Simulation summary

AlFe2Si(110) surface (space group Fm-3m, no. 225), 7.9 Å thick film | DFT-LDA (remark: doubtful) | WF 5.07 eV
H4NBr(110) surface (space group P-43m, no. 215), 8.4 Å thick film | PBE0@PBE | computed direct band gap 5.604 eV
MgCu2 (space group Fd-3m, no. 227), neutral missing magnesium atom (VMg), 24-atom simulation cell | AM05 | electronic DOS in a window of about ±0.4 eV centered on the Fermi energy 0.353 states/eV per atom
InSb3Se3Te3 (space group Pm, no. 6), two-dimensional crystal, number of layers: 1 | PBE+D3(BJ) (remark: doubtful) | ionization potential 5.21 eV
wurtzite ZnTe(11-20) surface, 4.3 Å thick film | GGA-PBEsol | avg. NN distance r_NN 2.554 angstrom | separation of the film's two opposite outermost atomic planes 2.576 angstrom | shortest nearest-neighbor distance 2.554 angstrom
Y2TaNbO8 (space group C2, no. 5), substitutional lutetium on the yttrium site (LuY) (site 1 of 2), sublattice concentration 1/4 | PBE0@PBE | computed widest band gap in the vicinity of the Fermi level 6.372 eV | computed HOMO-LUMO gap 6.372 eV
W2SSe3 (space group P-1, no. 2), neutral selenium antisite on the sulfur site (SeS), 24-atom supercell, elemental reference states | r2SCAN meta-GGA (remark: doubtful: it includes the strain energy of another functional's geometry) | formation enthalpy 0.50 eV
HfZrSi2O8 (space group I-4m2, no. 119) | MACE-MPA-0 (machine-learned potential) | average volume per atom 11.2 Å^3/atom
IrAl, (110) thin film, approximately 11 Å thick, with Pt on the outermost Al sites | r2SCAN meta-GGA (remark: doubtful) | electronic DOS in a window of about ±0.2 eV centered on the Fermi energy 0.472 states/eV per atom
InAlSeTe (space group P3m1, no. 156), two-dimensional crystal, number of layers: 1 | r2SCAN meta-GGA (remark: doubtful) | E_vac − E_CBM 4.11 eV
AuIn2(100) surface (space group P4/nmm, no. 129), 7.1 Å thick film | GGA-PBEsol (remark: doubtful: it includes the strain energy of another functional's geometry) | surface energy σ 0.63 J/m^2
PdSe2 (space group Pa-3, no. 205) | GGA-PBE | electronic DOS in a window of about ±0.4 eV centered on the Fermi energy 0.554 states/eV per atom
In2GaAlS6 (space group R3, no. 146), neutral missing sulfur atom (VS) (site 2 of 2), 30-atom simulation cell | GGA-PBEsol | average outward movement of the atoms coordinating the defect site -0.075 angstrom | max. displacement of host atoms 1.256 angstrom
YTeCl(11-20) surface (space group P63mc, no. 186), 4.2 Å thick film | r2SCAN meta-GGA | ionization potential 5.93 eV
Sc2AlN3(100) surface (space group Cmc21, no. 36), 16.0 Å thick film | GGA-PBE (remark: doubtful: it includes the strain energy of another functional's geometry) | surface energy σ 1.51 J/m^2
Zr2SnPtS8 (space group C2/m, no. 12), two-dimensional crystal, number of layers: 1 | r2SCAN+D3(BJ) | E_vac − E_CBM 5.46 eV
WMoSe4 (space group P-6m2) | PBE+D3(BJ) | computed VBM–CBM gap 0.78 eV; vs experiment: Mo0.5W0.5Se2 (monolayer, P63/mmc): optical gap = 1.65 eV (monolayer, 12 K, photoluminescence)
NbMoSe4 (space group P-6m2, no. 187) | PBE+D3(BJ) | lattice constant a 3.361 angstrom | unit-cell edge length c 12.27 angstrom
AlPS4 (space group P-42c, no. 112), substitutional zinc on the aluminum site (ZnAl), sublattice concentration 1/4 | PBEsol+D3(BJ) | computed widest band gap in the vicinity of the Fermi level 2.268 eV | computed HOMO-LUMO gap 0.000 eV
NiIr3 (space group Pm-3m, no. 221) | DFT-LDA | net spin moment 0.31 Bohr magnetons per atom
Pb5S4Te(010) surface (space group C2/m, no. 12), 4.3 Å thick film | r2SCAN meta-GGA | computed direct band gap 1.899 eV
NbSiAs (space group P4/nmm), (100) surface, 8.7 Å film | r2SCAN meta-GGA (remark: doubtful: it includes the strain energy of another functional's geometry) | surface energy σ 1.98 J/m^2
PtNiSi2 (space group Pmn21), (100) surface, 3.5 Å film | GGA-PBEsol | surface energy σ 1.87 J/m^2
MgZnSe2(11-20) surface (space group P3m1, no. 156), 8.3 Å thick film | PBE+D3 | E_vac − E_CBM 3.69 eV
LaPd2Sb2 (space group P4/nmm, no. 129), neutral missing antimony atom (VSb) (5-fold site), 30-atom simulation cell | GGA-PBEsol | average outward movement of the atoms coordinating the defect site -0.633 angstrom | max. displacement of host atoms 1.519 angstrom
Y5InN6 (space group C2/m, no. 12) | DFT-LDA | direction-averaged hole mass m_h (harmonic mean) 0.517 m_0
IrO2 (space group P42/mnm, no. 136), neutral missing oxygen atom (VO), 24-atom simulation cell | GGA-PBE | average outward movement of the atoms coordinating the defect site -0.131 angstrom | max. displacement of host atoms 0.209 angstrom
B1 YN(001) surface, 4.9 Å thick film | DFT-LDA | ionization potential 3.21 eV
Pb2SSe(100) surface (space group P4/nmm, no. 129), 8.6 Å thick film | PW91 | computed VBM–CBM gap 1.03 eV; vs experiment: bulk PbS0.5Se0.5 (alloy, Fm-3m): band gap = 0.33 eV (300 K)
HfTiZr2O8 (space group Fmm2, no. 42), substitutional fluorine on the oxygen site (FO) (4-fold site), sublattice concentration 1/16 | r2SCAN+D3(BJ)-ATM | total spin magnetic moment of the cell 1 μ_B
β-Sn(100) surface, 8.9 Å thick film | GGA-PBEsol | electronic DOS in a window of about ±0.4 eV centered on the Fermi energy 0.598 states/eV per atom
B2 TiRu (space group Pm-3m), (110) surface, 6.5 Å film | r2SCAN meta-GGA | WF 4.63 eV